HP3-SiS₂, +1.6% biaxial strain in the (100) plane, other dimensions held / HSE06+BSE / BSE refractive index at 589 nm: 2.483
Al₂STe₂ (Imm2), on the lattice of Ga2STe2 / HISS / calculated minimum direct band gap: 3.734 eV
TiPd₃Au₂ (Cmmm) / DFT (PBEsol) / ΔEf: -0.47 eV atom⁻¹
BaCaAg₄Si₄ (Cmmm) / MACE-MPA-0 (machine-learned potential) / wavenumber of the lowest-lying optical phonon at the Brillouin zone centre (negative if imaginary): 53.38 cm-1
Cu3Ir4Sn2 (P-3m1) / r2SCAN meta-GGA / near-Fermi-level density of states (DOS, window half-width ≈ 0.2 eV): 0.546 states/eV per atom
V3Mo (Fm-3m) / r2SCAN meta-GGA / B0: 213 GPa
KLiSe (P4/nmm), at 1.5 GPa / WC / calculated VBM–CBM gap: 2.73 eV
MgZn₃S₂Se₂ (Pm) / SevenNet-0+D3(BJ) (machine-learned potential) / ΔEf: -0.89 eV atom⁻¹
CaPd₂P₄ (I4/mmm), on the lattice of BaPd2P4 / r2SCAN meta-GGA (remark: without LO-TO splitting) / highest-frequency Γ mode without LO–TO splitting: 493 cm-1
Mg4IrNiIn2 (P-6m2) / SG4 / near-Fermi-level density of states (DOS, window half-width ≈ 0.2 eV): 0.542 states/eV per atom
Be₂HgZn₃O₆ (P3m1) / r2SCAN meta-GGA / mass per unit volume: 6.580 g/cm³ / mean nearest-neighbour (NN) spacing: 1.809 Å / a: 3.050 Å / unit-cell parameter c: 16.00 Å / mean bond length between the Be site and its 4 nearest neighbours: 1.767 Å
CuNbVO6 (P1) / PBEsol+U (remark: doubtful) / conduction-band effective mass: 3.80 m_0
Ti2Al (P63/mmc) / PET-OMat-S (machine-learned potential) / V/N: 16.5 Å^3/atom
NiAs-type AlAs (P6₃/mmc), +2.4% biaxial strain in the (0001) plane / r2SCAN meta-GGA / V/N: 18.7 Å^3/atom; vs measured: unstrained AlAs (F-43m): volume 22.67 Å³/atom (diffraction)
MgZn₄SeTe₄ (Imm2) / r2SCAN meta-GGA / directional harmonic mean hole mass ⟨1/mh*⟩⁻¹: 0.303 m_0
4H-Ge (P63/mmc), +3.6% biaxial strain in the (11-20) plane, other dimensions held / r2SCAN meta-GGA (remark: without LO-TO splitting) / highest-frequency Γ mode without LO–TO splitting: 277 cm-1; vs measured: unstrained Ge (Fd-3m): highest zone-centre phonon 301 cm⁻¹ (Raman spectroscopy)
BaPtSn₂Si (I4mm) / HSE06 hybrid DFT / B0: 77 GPa
TiPdAu (I4mm) / HSE06 hybrid DFT / wavenumber of the lowest-lying optical phonon at the Brillouin zone centre (negative if imaginary): 135.6 cm-1
SiH (P-3m1) / PBEsol on HSE06 bands with spin–orbit coupling (remark: doubtful) / spherically averaged electron mobility μn (300 K): 188.9 cm2/V·s / electron mobility in the ab plane at room temperature: 263.5 cm2/V·s / electron mobility parallel to c at room temperature: 39.61 cm2/V·s / orientation-averaged mobility of holes at room temperature: 150.0 cm2/V·s / hole drift mobility μp (⊥ c, T = 300 K): 221.8 cm2/V·s
TaV₇W₂Cr₂ (I4mm) / HSE06 hybrid DFT / near-Fermi-level density of states (DOS, window half-width ≈ 0.4 eV): 0.945 states/eV per atom / mixing energy relative to Ta₄WCr and V₄WCr in the P4/mmm structure: 15.52 meV atom⁻¹
Mo₂Ru₃Ir₂Rh (Amm2) / DFT (PBEsol) / near-Fermi-level density of states (DOS, window half-width ≈ 0.2 eV): 0.542 states/eV per atom / Hill shear modulus: 207.7 GPa / Young's modulus E in the Hill approximation: 518.4 GPa / ν_VRH: 0.248 / isotropic aggregate VP: 6.497 km s⁻¹ / aggregate shear-wave velocity VS: 3.762 km s⁻¹
Rb₂RuO₂Cl₄ (I4/mmm), on the lattice of Cs2RuO2Cl4 / GW (G0W0 from r2SCAN) / calculated VBM–CBM gap: 4.46 eV
Ti₂MoGa (P4/mmm) / r2SCAN meta-GGA / electrical resistivity at 300 K: 24.9 μΩ cm
La₂Ru₃Co (R-3m) / PBEsol+DMFT / long-time d-shell moment in the paramagnet (maximum over sites): 0.618 μB / maximum equal-time d-shell moment: 1.577 μB / QP mass enhancement: 1.553
CsRbGeCl4 (I4mm), +2% uniaxial strain along [110] / TPSSh / strain energy Es: 0.256 meV atom⁻¹ / applied uniaxial stress (σ > 0 for tension): 0.401 GPa
Ru₃As₂ (P-3m1) / DFT (PBEsol) / wavenumber of the lowest-lying optical phonon at the Brillouin zone centre (negative if imaginary): 126.1 cm-1
Y₃Au₂Ga (P4/mmm) / r2SCAN meta-GGA / wavenumber of the lowest-lying optical phonon at the Brillouin zone centre (negative if imaginary): 45.68 cm-1
InAl3BP5 (R3m) / r2SCAN meta-GGA / mass per unit volume: 3.027 g/cm³ / mean nearest-neighbour (NN) spacing: 2.276 Å / a: 3.812 Å / unit-cell parameter c: 47.26 Å / average distance from the P site to the atoms in its nearest-neighbour shell: 2.346 Å
H6O2ICl (R3m) / RPA@r2SCAN / ΔEf: -0.76 eV atom⁻¹
TiGeO₄ (I-4m2), +1.2% biaxial strain in the (001) plane / PET-OMAD-S+D3(BJ) (machine-learned potential) / strain energy Es: 2.751 meV atom⁻¹ / average in-plane stress (tensile positive): 3.347 GPa
Zn5S2Se2Te (R3m), -1.5% biaxial strain in the (10-10) plane / r2SCAN meta-GGA / strain energy Es: 3.875 meV atom⁻¹ / average in-plane stress (tensile positive): -1.858 GPa
CsKLi₂ZrS₄ (P2) / DD-RSH-CAM / calculated minimum direct band gap: 5.263 eV